Crystal, Space group, Case, Theory, Remark, Result, expt.
AuCu2Zn, I-4m2, -, TM, -, volume 13.3 Å³ per atom, -
HfSnS2Te2, "P3m1, No. 156", -, rVV10, -, lowest optical phonon at the zone centre (negative if imaginary) 16.02 cm⁻¹, -
LuTaSe4, "P2/c, No. 13", -1% uniaxial strain parallel to [010], PBEsol, -, calculated smallest direct gap 0.534 eV, -
L12 TaIr3, Pm-3m, -, vdW-DF3-opt2, -, volume 14.9 Å³ per atom, volume 14.67 Å³/atom (diffraction)
YPd5Ga, "P4/mmm, No. 123", lattice fixed to that of YPd5Si, PBEsol, -, phonon-limited resistivity at 300 K 9.8 μΩ cm, -
Hf2TaN, "Cmmm, No. 65", -, MACE-MPA-0 (machine-learned potential), -, volume 16.2 Å³ per atom, -
RbKCaSnO4, "P2/m, No. 10", -, HISS, -, calculated band gap 4.71 eV, -
Ti4SiC3, "Pm-3m, No. 221", -, PBEsol, -, longitudinal speed of sound in a polycrystal 8.940 km/s; transverse speed of sound in a polycrystal 5.172 km/s; elastic Debye temperature 759.9 K, -
Ag2CuIn, "P4/mmm, No. 123", -, PET-OMAD-S (machine-learned potential), without LO-TO splitting, highest zone-center phonon 173 cm⁻¹, -
La3C2, "P-3m1, No. 164", -, PBEsol, -, phonon-limited resistivity at 300 K 130.3 μΩ cm, -
PdNiSn4, "P4/mmm, No. 123", -, r2SCAN, without LO-TO splitting, highest zone-center phonon 170 cm⁻¹, -
B2PAs, P-4m2, at 16 GPa, HSE06, -, volume 11.5 Å³ per atom, -
ilmenite-type ZnGeO3, R-3, -, rigid-ion Morse (force field), -, volume 9.7 Å³ per atom, -
NaIrSe2, "R-3m, No. 166", -, PET-OMAD-S (machine-learned potential), -, formation energy -0.59 eV per atom, -
SrCdO2, "Pnma, No. 62", -, r2SCAN+D4, -, volume 15.0 Å³ per atom, -
Ag6Ga, "C2/m, No. 12", -, HSE06, -, calculated band gap 0.00 eV, -